Computed values

formula & symmetry & case & measured & method & remark & volume [Å³/atom] \\
\hline
luzonite Ga0.75Al0.25As & P-43m, cubic & at p = 4 GPa & - & GFN1-xTB (tight binding) & - & 22 \\
hexagonal Sn3CoGd10 & P63/mmc, hexagonal & - & - & PBE+U & - & 30 \\
hexagonal Pt6GeSi2 & P-6, hexagonal & - & - & r²SCAN & - & 15 \\
trigonal ordered ZnS0.75Se0.25 & P3m1, trigonal & biaxially strained by +1.5% in the (0001) plane & - & GGA-PBEsol & - & 20 \\
tetragonal anhydrous lithium hydroxide & P4/nmm, tetragonal & - & volume = 9.08 Å³/atom (diffraction) & rev-vdW-DF2 & doubtful: two programs disagree under rev-vdW-DF2 & 9 \\
3C-SiC & F-43m & - & volume = 10.35 Å³/atom (diffraction) & GGA-PBEsol & - & 10 \\
BaPbZr2O6 & Pmm2 & +0.8% uniaxial strain along [001] & - & GGA-PBEsol & - & 15 \\
ZnNSe3 & C2/m & - & - & PBE+D3(BJ) & - & 19 \\